| formula | space group | case | theory | remark | result | observed |
|---|---|---|---|---|---|---|
| CoCuAl (100) surface | I4mm | 5.7 Å film | PBE | - | electron work function 4.46 eV | - |
| Ba2OI2 | Ibam | Cl substituting for O, 1 in 10 | r²SCAN | - | lattice parameter a 7.581 Å; lattice parameter b 14.04 Å; c-axis lattice parameter 6.941 Å; mean distance between the dopant and its 4 nearest neighbours 2.974 Å; volume change per atom 1.189 % | - |
| Li$_{2}$AuP (0001) surface | P6$_{3}$/mmc | 3.9 Å film | PBE | - | average DOS within approximately ±0.2 eV of the Fermi level 0.066 states/eV per atom | - |
| ScY$_{2}$AlO$_{6}$ (11$\bar{2}$0) surface | P$\bar{6}$m2 | 3.5 Å film | HSEsol | - | computed min. direct gap 5.037 eV | - |
| Ti2N2FBr | Pmm2 | sheet, 2 layers | PBE+D3(BJ) | doubtful | conduction band minimum below the vacuum level 6.37 eV | - |
| Ga$_{6}$Te$_{3}$SeS$_{2}$ | - | ultrathin sheet | PBE+D3(BJ) | doubtful: it includes the strain energy of another functional's geometry | E$_{mix}$ (reference: Ga$_{2}$TeSe and Ga$_{2}$TeS sheets of the same type) -1.776 meV/atom | - |
| In$_{3}$PAsSb | P3m1 | - | MACE-MPA-0 (machine-learned potential) | - | E$_{form}$ -0.17 eV/atom | - |
| Rb$_{4}$Al$_{3}$GaO$_{8}$ | P$\bar{4}$m2 | - | SevenNet-0+D3(BJ) (machine-learned potential) | - | E$_{form}$ -2.42 eV/atom | - |
| AgCu$_{2}$Sn | Ama2 | - | PET-OMat-S (machine-learned potential) | - | Hill-averaged shear modulus G$_{H}$ 13.24 GPa; E$_{VRH}$ 37.89 GPa | - |
| Al$_{4}$PAs$_{2}$Sb (11$\bar{2}$0) surface | R3m | 10.2 Å film | PBE | - | conduction band minimum below the vacuum level 4.48 eV | - |
| Hf$_{6}$ZrTiN$_{8}$ | Cm | - | SevenNet-l3i5 (machine-learned potential) | - | Hill-averaged shear modulus G$_{H}$ 129.7 GPa; E$_{VRH}$ 336.2 GPa; maximum phonon frequency at Γ (simulation cell) 635.1 cm^-1; ΔE$_{mix}$ vs. Imm2 Hf$_{3}$ZrN$_{4}$ and Imm2 Hf$_{3}$TiN$_{4}$ 3.254 meV/atom; VRH Poisson's ratio 0.296; polycrystalline longitudinal sound velocity 6.142 km s⁻¹ | - |
| NiCuAl$_{2}$ (100) surface | Imm2 | 4.1 Å film | PBEsol | doubtful | average DOS within approximately ±0.2 eV of the Fermi level 0.634 states/eV per atom | - |
| Ga$_{3}$AlAs$_{3}$Sb | Pmm2 | - | GFN1-xTB (tight binding) | - | Hill-averaged shear modulus G$_{H}$ 26.74 GPa; E$_{VRH}$ 69.63 GPa | - |
| SnSi$_{5}$ (11$\bar{2}$0) surface | P3m1 | 6.0 Å film, hydrogen-capped | GLLB-SC | - | computed band gap 2.33 eV | - |
| HfSeTe | P3m1 | ultrathin sheet, 3 layers | vdW-DF-cx | - | average DOS within approximately ±0.2 eV of the Fermi level 0.197 states/eV per atom | - |
| Sn3ZnO4 | Amm2 | sheet, 2 layers | PBE+D3 | - | direction-averaged hole mass m$_{h}$ (harmonic mean) 1.145 m₀ | - |
| Au | - | (001)-oriented film, about 10 Å thick | LDA | - | computed band gap 0.00 eV | - |
| IrPtSi$_{2}$ (100) surface | Pmn2$_{1}$ | 7.1 Å film | PBE | - | electron work function 4.87 eV | - |
| In$_{3}$Al$_{2}$GaZn$_{3}$O$_{12}$ | Cm | - | PBE+D3 | doubtful: it includes the strain energy of another functional's geometry | E$_{form}$ -1.95 eV/atom | - |
| ZnSnPAs | R3m | - | PET-OMAD-S (machine-learned potential) | - | K$_{0}$ 62 GPa | - |
| rock salt BaS (110) surface | Fm$\bar{3}$m | 8.9 Å film | LDA | - | IP 4.09 eV | BaS (cubic, Fm-3m): ionisation energy = 4.9 eV (298 K, photoelectric threshold) |
| Li$_{2}$GaAlO$_{4}$ | C2/m | - | PBEsol | without LO-TO splitting | maximum zone-center phonon frequency (no LO-TO splitting) 632 cm^-1 | - |
| PtSn$_{4}$ (001) surface | Ccce | 13.1 Å film | r²SCAN | - | computed band gap 0.00 eV | bulk PtSn4 (orthorhombic PtSn4 type, Ccce): band gap = 0 eV (metallic, no gap) |
| InVO3 | R32 | - | PET-OMat-S (machine-learned potential) | - | K$_{0}$ 172 GPa | - |
| CsK2RbI2Br2 | I-4m2 | - | PBEsol+D3(BJ) | - | ΔE$_{mix}$ vs. I4/mmm CsRb$_{3}$I$_{2}$Br$_{2}$ and I4/mmm CsK$_{3}$I$_{2}$Br$_{2}$ -2.129 meV/atom | - |
| Ag$_{2}$O$_{3}$ | Fdd2 | - | B3LYP | - | computed width of the largest electronic gap close to E$_{F}$ 2.127 eV; computed HOMO-LUMO energy gap ΔE$_{HL}$ 2.127 eV | - |
| α-Ga2O3 | R-3c | (0001) surface, 6.7 Å film | PBE | - | IP 7.13 eV | - |
| cubic perovskite KNiF$_{3}$ | Pm$\bar{3}$m | oxygen substituting for fluorine ($\mathrm{O_{F}}$), 16.7% O | vdW-DF-cx | not the ground state; doubtful: the moment doesn't fit the electron count, so bands are partly filled on this k-mesh | net spin magnetization integrated over the cell 3.575 μ_B; largest single-site spin moment (m$_{max}$) 1.325 μ_B | - |
| AlInGa2O6 | P-3m1, #164 | - | MS2 | doubtful: it includes the strain energy of another functional's geometry | ΔE$_{mix}$ vs. P63/mmc InGaO$_{3}$ and P63/mmc AlGaO$_{3}$ 25.05 meV/atom | - |
| In$_{2}$Ga$_{3}$As$_{4}$Sb | Cm | - | PET-OMAD-S (machine-learned potential) | - | E$_{form}$ -0.22 eV/atom | - |
| ordered Zr$_{0.2}$Ti$_{0.8}$N | Immm | - | SevenNet-l3i5 (machine-learned potential) | - | E$_{form}$ -1.72 eV/atom | - |
| HfN | F-43m | B substituting for N, 1 in 16 | PBEsol | - | ΔE$_{sub}$ 2.90 eV | - |